DFT results

With PBEsol+DMFT at 600 K with no U on the anions, we obtain for post-perovskite Fe2O3 (Cmcm) a photon energy at which an insulator's DMFT absorption coefficient reaches 5 μm⁻¹ of 3.2 eV, a DMFT absorption coefficient at 633 nm of 0.0 per μm, a R(633 nm) from DMFT of 12 %, a paramagnetic band gap in the DMFT optical calculation of 2.6 eV and a DMFT-calculated solar absorptivity at a film thickness of 200 nm of 6 %. In experiments on Fe2O3 (α), the band gap is 2.2 eV (300 K, indirect).

Calculations on MgFe2O4 (P4122) with r²SCAN yield an E_f of -2.1 eV atom⁻¹. In the lab, MgFe2O4 (alloy, Fd-3m) shows a formation enthalpy of -1441 kJ/mol, or -2.134 eV/atom (298.15 K, assessed experimental thermochemistry).

With r²SCAN, we obtain for Ga5P3Te3 (Pmm2) a crystal density of 5.01 g/cc, a decomposition energy ΔE_d (compound minus competing phases) of 43 meV atom⁻¹, a cohesion energy of 3.26 eV atom⁻¹ and an electronic density of states at the Fermi level N(E_F) of 0.02 per eV per atom.

Calculations on CTaW (P3m1) with r²SCAN yield a V/N of 13 A^3/atom.

With Boltzmann equation in r2SCAN+rVV10, we obtain for ILaRh (P-3m1) (temperature: 30) (remark: without scattering by electrons) a directionally averaged lattice thermal conductivity κ_L at 30 K from the r2SCAN phonon BTE of 44.57 W m-1 K-1, a lattice thermal conductivity along the least conductive direction at 30 K (BTE, r2SCAN) of 8.81 W m-1 K-1 and a lattice thermal conductivity anisotropy ratio κ_max/κ_min at 30 K (BTE, r2SCAN) of 7.08.

With Meep, on r2SCAN, we obtain for B20 MnSi (P213) a WGP ER (λ = 365 nm) of 26.7 dB and a wire-grid polarizer transmittance at 365 nm of 66 %.

Calculations on BiCa2O6Sc (P2_1/c) with r2SCAN+rVV10 yield a V/N of 13 A^3/atom.

Calculations on ThGe2 (Cmcm) with r²SCAN yield a magnetic moment of 0.0 μB per atom.

Calculations on monoclinic Cu6Sn5 with r2SCAN, Reuss's bound at 300 K yield a r2SCAN Reuss-averaged bulk modulus at 300 K of 86.2 GPa. As measured, it has a bulk modulus of 84.4 GPa (ultrasonic pulse-echo).

With Eliashberg theory (on r2SCAN's linear response, with PBEsol's spin-orbit correction), we obtain for AlC2Ta4 (Cmcm) a r2SCAN electronic specific heat coefficient γ, including any spin-orbit correction of 7.37 mJ/(mol K²), a T_c (anisotropic Eliashberg, r2SCAN, any SOC correction included) of 0.4 K, an electron-phonon coupling strength of 0.40, an isotropic Migdal–Eliashberg critical temperature of 0.3 K, a r2SCAN London penetration depth λ_L in the clean limit, including any SOC correction of 75 nm and a ξ_0 (clean limit, r2SCAN + any SOC correction) of 1145 nm.

With r2SCAN+U+rVV10, we obtain for zinc-blende CoO a V/N of 12 A^3/atom. Experiment gives CoO (Fm-3m) a volume of 9.68 Å³/atom (diffraction).

Calculations on SrZrO3 (Pnma) with r²SCAN yield a lattice contribution to the thermal conductivity at 300 K, maximized over direction (Boltzmann equation, r2SCAN functional) of 3.93 W m-1 K-1.

Calculations on GaO4Sb (P2_1/c) with r²SCAN yield a crystal density of 6.54 g/cc, a decomposition energy ΔE_d (compound minus competing phases) of -100 meV atom⁻¹ and a cohesion energy of 4.59 eV atom⁻¹. Experiment gives GaO4Sb (tetragonal, P42/mnm) a density of 6.57 g/cm³ (powder, from lattice parameters, X-ray density).

With r²SCAN, we obtain for the (120) As2CrFe surface (Pnnm) a specific surface energy of 1.2 J m-2.

Calculations on O6Sn2Ti (P4_2/mnm) with Boltzmann equation in r2SCAN yield a wave-like tunneling fraction of the lattice thermal conductivity at 300 K from the Boltzmann transport equation with r2SCAN of 2.84 %, a maximum-to-minimum directional phonon thermal conductivity ratio at 300 K from the r²SCAN functional of 1.19, a lowest directional κ_L at 300 K (r2SCAN) of 17.65 W m-1 K-1, a r2SCAN average phonon linewidth-to-frequency ratio at 300 K of 1.4 % and a directionally averaged lattice thermal conductivity κ_L at 300 K from the r2SCAN phonon BTE of 18.79 W m-1 K-1.

Calculations on HS2Tb (P2_1/m) with HSE06 (remark: 4f levels left out) yield a calculated smallest direct band-gap energy E_g,dir of 2.98 eV and a calculated band-gap energy (incl. SOC) of 2.97 eV.

Calculations on Hf2N4Zr3 (C2/m) with r²SCAN yield a bulk modulus K of 228 GPa.

With r²SCAN, we obtain for V3GaN (Cmcm) a calculated band-gap energy of 0.0 eV.

With r2SCAN+rVV10, we obtain for the (101) ClN2Rb2 surface (C2/m) a specific surface energy of 0.3 J m-2.

Calculations on the (120) Au3In3Sr surface (Pmmn) with r²SCAN yield a specific surface energy of 0.7 J m-2.

With r2SCAN+rVV10, we obtain for In3Se2S2 (Cm) a V/N of 26 A^3/atom.

With G₀W₀@r2SCAN, we obtain for chalcopyrite As2MgSi a G0W0 onset of fast impact ionisation for electrons of 5.31 eV, a calculated G0W0 quasiparticle gap used in the ionisation rate calculation of 2.12 eV and a G_0W_0 lifetime τ_e at E − E_CBM = 15 eV of 0.48 fs. In experiments on it, the band gap is 1.83 eV.

Calculations on CuGeSi2Sr2 (Fmmm) with r2SCAN+rVV10 yield an E_f of -0.6 eV atom⁻¹.

Calculations on GaRu3Sc4 (R-3m) with r2SCAN+rVV10 yield a current spin polarization (I_maj − I_min)/(I_maj + I_min) of 0.00 %, a root-mean-square band velocity at E_F of 4.49 10⁵ m/s, a smallest unscreened plasma frequency for any polarisation direction of 3.79 eV, a ρλ product of 15.4 10⁻¹⁶ Ω m², a (ρλ)_min (best transport axis) of 15.2 10⁻¹⁶ Ω m² and a ρλ along the worst axis of 15.8 10⁻¹⁶ Ω m².